formula, space group, method, remark, result, observed
zinc telluride, R3m, r²SCAN, -, volume 28.6 Å³/atom, ZnTe (F-43m): volume 28.22 Å³/atom (diffraction)
TlIn2Br3, Cmcm, optB86b-vdW, -, formation energy -0.74 eV/atom, -
K2SiO3, Cmcm, a symmetry test for polarity (on r²SCAN+rVV10's structure), -, ideal switching field 0.0 MV/cm, -
LaSi3N5, P212121, r²SCAN, -, density 4.56 g/cm³; energy above competing phases -12 meV/atom; cohesive energy 6.13 eV/atom, -
ZrHg7, Fm-3m, r²SCAN, -, magnetic moment 0.24 μB/atom, -
In4I3Cl, Pm, r²SCAN+rVV10, -, calculated band gap 1.16 eV, -
La2C2S, C2/m, r²SCAN, -, density 5.40 g/cm³; energy above competing phases -65 meV/atom; cohesive energy 6.44 eV/atom; states at Fermi level 0.39 per eV per atom, -
Sr(N3)2, I4/mcm, r²SCAN, without LO-TO splitting, highest zone-center phonon 2204 cm-1, -
niobium oxide dibromide, P-1, HSE06, -, calculated least direct gap 1.83 eV, -
Rb2Zn3Te4, C222, r²SCAN+rVV10, -, formation energy -0.80 eV/atom, -
ZnAl, R-3m, "r²SCAN, for the best-conducting or the mean polarisation", -, energy of the lowest plasmon for the best-conducting or the mean polarisation 14.44 eV, -
LiI, P63mc, r²SCAN+rVV10, -, "largest coupling of a longitudinal thickness vibration 3.4 %; largest longitudinal piezoelectric strain coefficient 14.6 pC/N; largest longitudinal piezoelectric stress coefficient 0.20 C/m²; largest transverse coefficient e31,f of a clamped film 0.21 C/m²; largest longitudinal piezoelectric voltage coefficient 302.0 mV m/N; largest harvesting figure e31,f²/ε 0.9 GPa", -